{"formula": "ordered Ge0.5Sn0.5S2", "sg": "I-4", "xc": "MACE-MPA-0 (machine-learned potential)", "bulk modulus [GPa]": 18}
{"formula": "ordered W0.5Mo0.5Se2", "case": "free-standing 2D crystal, under an in-plane biaxial strain of +2%", "xc": "PET-OMat-S (machine-learned potential)", "energy relative to the unstrained cell [meV/atom]": 9.953, "mean in-plane stress, positive in tension [N/m]": 2.433}
{"formula": "CuAlCr4S8", "sg": "F-43m", "xc": "CHGNet 0.3.0 (machine-learned potential)", "lowest optical phonon at the zone centre (negative if imaginary) [cm⁻¹]": 97.27}
{"formula": "RuFe3C4", "sg": "R3", "xc": "LDA", "calculated band gap [eV]": 0.2}
{"formula": "Ti2CO2", "sg": "I-4m2", "xc": "MACE-MPA-0+D3(BJ) (machine-learned potential)", "remark": "doubtful: it relaxed to a cell whose proportions differ from the given one's by over 8%", "formation energy [eV/atom]": -1.9}
{"formula": "GeSi5N8", "sg": "Pm", "case": "-1.5% biaxial strain in the (100) plane", "xc": "LDA", "hole mass (harmonic mean over directions) [m_e]": 1.152, "energy relative to the unstrained cell [meV/atom]": 7.424, "mean in-plane stress, positive in tension [GPa]": -7.342}
{"formula": "LiH", "sg": "Fm-3m", "case": "(111) in-plane biaxial strain of -2%", "xc": "PBEsol", "volume [Å³/atom]": 8, "observed": "unstrained LiH (Fm-3m): volume = 8.45 Å³/atom (diffraction)"}
{"formula": "HfMn6Sn6", "sg": "P6/mmm", "case": "spins ferromagnetic", "xc": "PBE", "volume [Å³/atom]": 17}
{"formula": "KLaMg2O4", "sg": "P4/mmm", "case": "(001) in-plane biaxial strain of +1.5%", "xc": "PBEsol", "lattice constant a [Å]": 4.096, "lattice constant c [Å]": 7.082, "density [g/cm³]": 4.061, "mean distance to the nearest neighbour [Å]": 2.219, "shortest distance from Mg to its first shell of neighbours [Å]": 2.054, "longest distance from Mg to its first shell of neighbours [Å]": 2.054}
{"formula": "KTlAl2F8", "sg": "Cmmm", "case": "(001) in-plane biaxial strain of -1%", "xc": "PBEsol", "energy relative to the unstrained cell [meV/atom]": 1.593, "mean in-plane stress, positive in tension [GPa]": -1.364}
{"formula": "MnS", "sg": "P63/mmc", "xc": "SevenNet-0 (machine-learned potential)", "formation energy [eV/atom]": -0.5, "observed": "MnS (alabandite, Fm-3m): formation enthalpy = -213.8 kJ/mol (298.15 K)"}
{"formula": "ordered Al0.25Ga0.75N", "sg": "P3m1", "xc": "PBEsol", "calculated smallest direct gap [eV]": 2.283, "observed": "Al0.25Ga0.75N (alloy, P63mc): band gap = 3.95 eV (film, 106 nm, 300 K, spectroscopic ellipsometry)"}
{"formula": "ordered MgS0.5Se0.5", "sg": "P3m1", "xc": "PBE", "calculated band gap [eV]": 2.8}
{"formula": "ZrWMo4N6", "sg": "P3m1", "case": "ε = +2.4% along [1-100], all other strain components zero", "xc": "PBEsol", "mean distance to the nearest neighbour [Å]": 2.175, "shortest distance from Mo to its first shell of neighbours [Å]": 2.151, "longest distance from Mo to its first shell of neighbours [Å]": 2.222}
{"formula": "AsTe", "sg": "Fm-3m", "case": "ε = +2.4% along [111], all other strain components zero", "xc": "PBE", "mean distance to the nearest neighbour [Å]": 2.985, "shortest distance from As to its first shell of neighbours [Å]": 2.985, "longest distance from As to its first shell of neighbours [Å]": 2.985}
{"formula": "zinc-blende BP", "sg": "F-43m", "xc": "PET-OMAD-S (machine-learned potential)", "Vickers hardness (empirical estimate) [GPa]": 20.15, "longitudinal speed of sound in a polycrystal [km/s]": 10.59, "transverse speed of sound in a polycrystal [km/s]": 6.662, "elastic Debye temperature [K]": 966.3, "observed": "Knoop hardness = 3600 kgf/mm², Debye temperature = 985 K"}
{"formula": "Sn2PbSi", "sg": "Pmm2", "case": "+1.5% biaxial strain in the (001) plane", "xc": "PBEsol+D3(BJ)", "remark": "doubtful", "density of states within about 0.2 eV of the Fermi level [states/eV per atom]": 0.140}
{"formula": "PbZnTe2", "case": "sheet, +0.5% biaxial strain in its plane", "xc": "PBE0@PBE", "calculated band gap [eV]": 2.2}
{"formula": "rhombohedral double perovskite Ba2LaIrO6", "case": "(0001) in-plane biaxial strain of +1.2%", "xc": "PBE", "lattice constant a [Å]": 6.208, "lattice constant c [Å]": 14.62, "density [g/cm³]": 7.165, "mean distance to the nearest neighbour [Å]": 2.204, "shortest distance from O to its first shell of neighbours [Å]": 1.994, "longest distance from O to its first shell of neighbours [Å]": 1.994}
{"formula": "CrFeO3", "sg": "R32", "xc": "rigid-ion Morse (force field)", "shear modulus (Hill average) [GPa]": 114.0, "Young's modulus (Hill average) [GPa]": 294.0, "Poisson's ratio (Hill average)": 0.290, "longitudinal speed of sound in a polycrystal [km/s]": 8.484, "transverse speed of sound in a polycrystal [km/s]": 4.614, "elastic Debye temperature [K]": 719.4}
{"formula": "laitakarite (Bi4Se3)", "sg": "R-3m", "case": "(0001) in-plane biaxial strain of +0.8%", "xc": "PBE+D3(BJ)", "volume [Å³/atom]": 30, "observed": "unstrained Bi4Se3 (R-3m): volume = 30.08 Å³/atom (diffraction)"}
{"formula": "MoSi7C8", "sg": "R3m", "xc": "r²SCAN", "lattice constant a [Å]": 3.087, "lattice constant c [Å]": 61.93, "density [g/cm³]": 3.787, "mean distance to the nearest neighbour [Å]": 1.894, "shortest distance from Mo to its first shell of neighbours [Å]": 2.009, "longest distance from Mo to its first shell of neighbours [Å]": 2.113}
{"formula": "ordered Hf0.5Ti0.5O2", "sg": "R-3m", "xc": "PBEsol", "lattice constant a [Å]": 3.491, "lattice constant c [Å]": 16.79, "density [g/cm³]": 8.162, "mean distance to the nearest neighbour [Å]": 2.088, "shortest distance from Hf to its first shell of neighbours [Å]": 2.150, "longest distance from Hf to its first shell of neighbours [Å]": 2.167, "observed": "Hf0.5Ti0.5O2 (Pbcn): density = 7.21 g/cm³"}
{"formula": "MgSnN2", "sg": "P3m1", "case": "at a pressure of 20 GPa", "xc": "PET-OMAD-S (machine-learned potential)", "volume [Å³/atom]": 12}
{"formula": "Zn5Se3Te2", "sg": "Imm2", "case": "-1% uniaxial strain along [001]", "xc": "PBEsol", "calculated smallest direct gap [eV]": 0.853}
{"formula": "NaCoFeF6", "sg": "P42nm", "xc": "PBE+U", "lattice constant a [Å]": 4.883, "lattice constant c [Å]": 9.609}
{"formula": "CsH2AsO4", "sg": "P21", "xc": "PBE", "remark": "without LO-TO splitting", "highest zone-center phonon frequency [cm-1]": 2678}
{"formula": "MnFe2Co8Ni", "sg": "Cmm2", "xc": "MEAM (force field)", "remark": "without LO-TO splitting", "highest zone-center phonon frequency [cm-1]": 285}
{"formula": "LiAuSn2", "sg": "P-3m1", "case": "uniaxial [0001] strain of -1.5%", "xc": "LDA", "density of states within about 0.2 eV of the Fermi level [states/eV per atom]": 0.347, "mean Fermi velocity [10⁵ m/s]": 9.713}
{"formula": "Sr2FeTaO6", "sg": "P4/mmm", "case": "uniaxial [100] strain of +1%", "xc": "r²SCAN", "calculated band gap [eV]": 0.0, "observed": "Sr2FeTaO6 (alloy, Pnma): band gap = 2.08 eV (nanostructure, diffuse reflectance)"}
{"formula": "NbWS2Se2", "sg": "P-6m2", "xc": "rev-vdW-DF2", "density of states at the Fermi level [states/eV per atom]": 0.501}
{"formula": "YMnGa", "sg": "P4/nmm", "xc": "PET-OMat-S (machine-learned potential)", "shear modulus (Hill average) [GPa]": 30.27, "Young's modulus (Hill average) [GPa]": 78.33, "elastic constant C11 [GPa]": 99.23, "elastic constant C12 [GPa]": 37.15, "elastic constant C13 [GPa]": 54.55, "elastic constant C33 [GPa]": 79.54}